Task: estimate the vdW-DF2 result for ZrPtS3Te (P3m1).
Answer: electronic density of states near the Fermi level (within about 0.2 eV) 0.317 states/eV per atom

In experiments on unstrained PdSe2 (orthorhombic puckered pentagonal layered, Pbca), the highest zone-centre phonon is 271.5 cm⁻¹ (300 K, Raman).
Q: What does HISS give for 1T-PdSe2 (P-3m1) (+1.5% shear strain between [0001] and [1-100]) (remark: without LO-TO splitting)?
A: The highest optical phonon frequency at Γ is 265 1/cm.

Q: What does r2SCAN give for ReIr5 (Cmmm) (-1.5% (001) biaxial strain)?
A: The electronic density of states near the Fermi level (within about 0.2 eV) is 0.724 states/eV per atom, the ΔE vs. the undeformed cell is 14.52 meV atom⁻¹ and the mean in-plane stress σ∥ (positive = tensile) is -11.17 GPa.

As measured, unstrained Zr3Pb (A15, Pm-3n) has a band gap of 0 eV (a metal, no gap).
Q: What does r²SCAN+rVV10 give for Zr3Pb (P6_3/mmc) (at the lattice parameters of Zr3Ga)?
A: The computed VBM–CBM gap is 0.0 eV.

Q: What does HSE06+BSE give for CuAlO2 (R-3m)?
A: The binding energy of the lowest Q = 0 exciton is 0.600 eV.

Q: What does PET-OMat-S (machine-learned potential) give for AcSCl (F-43m)?
A: The mean atomic volume is 29 Å³/atom.

Task: estimate the PET-OMat-S (machine-learned potential) result for HgZn2CdSSe3 (Cm) (+0.75% (001) biaxial strain).
Answer: lowest q = 0 optical phonon frequency ν_opt (minus sign if imaginary) 28.21 1/cm

Q: What does PBEsol give for Cs2RbInI4 (P2/m)?
A: The elastic-constant Debye temperature TD is 101.2 K.

Task: estimate the TASK result for Ba2Sc2O5 (P4/mmm).
Answer: computed VBM–CBM gap 3.0 eV

Task: estimate the PBEsol result for CdB2GeO6 (R-3) (remark: doubtful).
Answer: directionally averaged hole effective mass (harmonic mean) 1.645 m₀

Task: estimate the PET-MAD-S 1.6+D3(BJ) (machine-learned potential) result for SiAsS (P-1) (uniaxial [100] strain of +2.4%, laterally clamped) (remark: without LO-TO splitting).
Answer: highest optical phonon frequency at Γ 524 1/cm

Task: estimate the HSEsol result for ZrPtSi (F-43m).
Answer: computed VBM–CBM gap 1.7 eV

Task: estimate the PBEsol result for Ga2Al2NP3 (C2) (remark: doubtful).
Answer: static dielectric constant κ 13

Q: What does PBEsol give for ordered Si0.5Sn0.5 (P6_3mc) (-1% (0001) biaxial strain) (remark: without LO-TO splitting)?
A: The highest optical phonon frequency at Γ is 351 1/cm.

Task: estimate the PBEsol result for MgZnSnO4 (Imma).
Answer: GH 70.69 GPa, isotropic Young's modulus in the Voigt–Reuss–Hill (VRH) scheme 182.8 GPa, Poisson's ratio (Voigt–Reuss–Hill average) 0.293, longitudinal sound speed in the polycrystalline material 6.552 km/s, speed of sound (shear waves, polycrystal) 3.546 km/s and elastic-constant Debye temperature TD 522.0 K

Task: estimate the PET-OMat-S (machine-learned potential) result for InGa2Al2P5 (Cm).
Answer: GH 43.55 GPa, isotropic Young's modulus in the Voigt–Reuss–Hill (VRH) scheme 109.3 GPa, Poisson's ratio (Voigt–Reuss–Hill average) 0.254, Vickers hardness predicted by an empirical model 6.577 GPa, longitudinal sound speed in the polycrystalline material 6.131 km/s and speed of sound (shear waves, polycrystal) 3.519 km/s

Task: estimate the revTPSS result for Li5AuCu4 (Cmmm) (remark: doubtful: it includes the strain energy of another functional's geometry).
Answer: E_f -0.1 eV per atom

Task: estimate the PBEsol result for ZnAlAsSe (R3m).
Answer: directionally averaged hole effective mass (harmonic mean) 0.236 m₀, GH 34.23 GPa, isotropic Young's modulus in the Voigt–Reuss–Hill (VRH) scheme 87.92 GPa, elastic tensor component C11 120.5 GPa and elastic tensor component C12 44.96 GPa

Task: estimate the HSE06 result for ordered Sn0.6Si0.4 (I4_1/amd).
Answer: elastic tensor component C44 44.18 GPa, Poisson's ratio (Voigt–Reuss–Hill average) 0.241, Vickers hardness predicted by an empirical model 5.611 GPa, longitudinal sound speed in the polycrystalline material 4.753 km/s, speed of sound (shear waves, polycrystal) 2.777 km/s and elastic-constant Debye temperature TD 300.5 K

Q: What does r2SCAN give for Sc4HfTiIr6 (C2/m) (+1% (100) biaxial strain)?
A: The electronic density of states near the Fermi level (within about 0.4 eV) is 0.426 states/eV per atom, the ΔE vs. the undeformed cell is 3.204 meV atom⁻¹ and the mean in-plane stress σ∥ (positive = tensile) is 3.209 GPa.

Q: What does HSE06 give for ScY2AlO6 (C2/m) (at the lattice parameters of ScIn2AlO6)?
A: The computed VBM–CBM gap is 5.9 eV.

Task: estimate the optB88-vdW result for Pb3Ge3S2Se2Te2 (Cm) (on the lattice of Sn3Ge3S2Se2Te2).
Answer: computed VBM–CBM gap 0.7 eV

Task: estimate the MVS result for ScAl5N6 (P31m).
Answer: average electron effective mass 0.99 m₀

Task: estimate the HSE06 result for AlNb2C2 (Immm) (at the lattice parameters of ZrNb2C2).
Answer: computed VBM–CBM gap 0.0 eV